At the PET-MAD-S 1.6 (machine-learned potential) level, CdMg4Se5 in R3m, No. 160 (remark: without LO-TO splitting) shows a top zone-centre optical mode of 331 cm^-1.
According to PBEsol, CuPtSr2 in R3m, No. 160 (in the unit cell of Sr2NiCu) has a minimum optical phonon frequency ω_min at the Γ point (imaginary modes negative) of 81.07 cm^-1.
According to HSE06, Ni2ReTi3 in P4/mmm, No. 123 (uniaxial [100] strain of +3%, laterally clamped) has a calculated bandgap of 0.00 eV.
According to rMS-RPBEl, Al3Rh2Mn in P4/mmm, No. 123 has a magnetization M of 0.39 μB per atom.
According to MACE-MPA-0 (machine-learned potential), In4Pt3 in R-3m, No. 166 has a minimum optical phonon frequency ω_min at the Γ point (imaginary modes negative) of 39.87 cm^-1.
At the r²SCAN level, SnSi3O8 in Immm shows an effective mass of electrons of 0.36 m₀.
At the HSE06 level, Mg3ZnSeS3 in Pmm2, No. 25 shows a calculated bandgap of 3.61 eV.
At the HSE06 level, Cd3Nb in Pm-3m, No. 221 (in the unit cell of NbIr3) shows a density of electronic states g(E) within roughly 0.2 eV on either side of the Fermi level of 0.257 states/eV per atom and an average band velocity magnitude at EF of 6.975 10⁵ m/s.
According to PET-OMAD-S (machine-learned potential), bcc In has a cell volume per atom of 25.8 Å^3/atom. As measured, In (I4/mmm) has a volume of 25.49 Å³/atom (diffraction).
According to r²SCAN+D3(BJ)-ATM, Au2SiS3 in Cmc2_1, No. 36 has a static εr of 7.3.
At the GAM level, CuNi2PdSc4 in R-3m, No. 166 (+0.5% (10-10) biaxial strain) shows a density of electronic states g(E) within roughly 0.2 eV on either side of the Fermi level of 0.757 states/eV per atom, a strain energy of 0.332 meV atom⁻¹ and a half-trace of the in-plane stress tensor (compression negative) of 0.823 GPa.
According to HSE12, RuMnTa2 in Fm-3m, No. 225 (remark: without LO-TO splitting) has a top zone-centre optical mode of 283 cm^-1.